| Crystal | Space group | System | Theory | Result | measured |
|---|---|---|---|---|---|
| KNb3O6 | P6322 | - | r2SCAN+rVV10 | largest atomic moment 0.22 μB; magnetisation 0.00 T; lead of parallel spins over the best other order -47 meV per magnetic atom | - |
| α-FeSO4 | Cmcm | - | r2SCAN+U | largest atomic moment 3.46 μB; magnetisation 0.00 T; lead of parallel spins over the best other order -5.9 meV per magnetic atom | ordered moment = 4.1 μB (orthorhombic, for Fe, 4.2 K) |
| Zr2FeNiGa2 | Pmn21 | - | DFT (PBE) | shear modulus 42 GPa; Young's modulus 114 GPa | - |
| Rb2LiCrBr6 | P-3m1 | - | r2SCAN with spin-orbit coupling in second variation | orbital moment of the most magnetic atom in r2SCAN 0.015 μB | - |
| BeCO3 | R-3c | no spin | DFT (PBE) | volume 7.3 Å³/atom | - |
| Lu10Mn12CuC18 | R3m | - | DFT (r2SCAN) | calculated band gap 0.00 eV | - |
| SrCd2I6 | P-31m | - | r2SCAN+rVV10 | density 5.03 g/cm³; energy above competing phases 51 meV/atom; cohesive energy 2.55 eV/atom | - |
| Cs2WI6 | I4/mmm | - | r2SCAN+rVV10 | volume 41.4 Å³/atom | - |
| Th2AsTeCl3 | Cmcm | - | r2SCAN+rVV10 | formation energy -1.96 eV/atom | - |
| 3C-SiC | F-43m | - | derived from r2SCAN and from AFQMC on cohesion (with the RPA's size correction) | cohesive energy by AFQMC per volume 0.626 eV/Å³ | - |
| WFe4NiAl4 | R-3m | - | DFT (r2SCAN) | calculated band gap 0.00 eV | - |
| AlPS | P213 | - | DFT (PBE) | calculated band gap 1.49 eV | - |
| SrSnS3 | Pnma | - | DFT (PBE) | density 4.30 g/cm³; energy above competing phases 27 meV/atom; cohesive energy 3.89 eV/atom | - |
| hexagonal close-packed Zn | - | - | DFT (r2SCAN) | volume 14.3 Å³/atom | volume = 15.21 Å³/atom (diffraction) |
| Tl2Y2SnS5 | R3m | - | r2SCAN+rVV10 | net magnetic moment 0.00 μB/atom | - |
| TaVF7 | Cmcm | - | r2SCAN+U | volume 13.8 Å³/atom | - |